Crystal	Space group	System	observed	Functional	E_vac − E_CBM [eV]
Ga2Al2NP3	P3m1	(11-20) surface, 3.7 Å film	-	SCAN+rVV10	3.47
Zr2HfS6	-	tantalum incorporated on the hafnium sublattice (Ta_Hf) in a sheet, 1-in-4 replacement	-	HSE12s	5.22
Pb2CdSnTe4	R3m	(11-20) surface, 8.9 Å film	-	PBEsol	4.04
ε-InSe	-	isolated sheet, 2-layer	InSe (layered, R3m): electron affinity 4.45 eV (few layers)	rev-vdW-DF2	4.93
(100) Cd5S4Te surface	I-4m2	4.2 Å thick	-	r²SCAN+rVV10	3.71
BaVSn2F8	P-1	(010) surface, 11.0 Å film	-	HSE06	2.00
(11-20) KICl2 surface	P63/mmc	5.0 Å thick	-	PBEsol	3.86
ZnHgS2	-	film with its surfaces parallel to the (110) planes, roughly 8 angstroms thick, using the ordered phase's crystallographic axes, outermost sulfur atoms replaced by tellurium	-	HSE06	3.54
(11-20) TiZnF6 surface	R-3	13.3 Å thick	-	LDA	6.84
(010) YHOS surface	P21/m	5.8 Å thick	-	r²SCAN+D3(BJ)-ATM	1.98
(010) Na3H2I surface	Immm	9.4 Å thick	-	PBEsol	1.15
(001) BeRbF3 surface	P212121	18.8 Å thick	-	PBEsol	0.76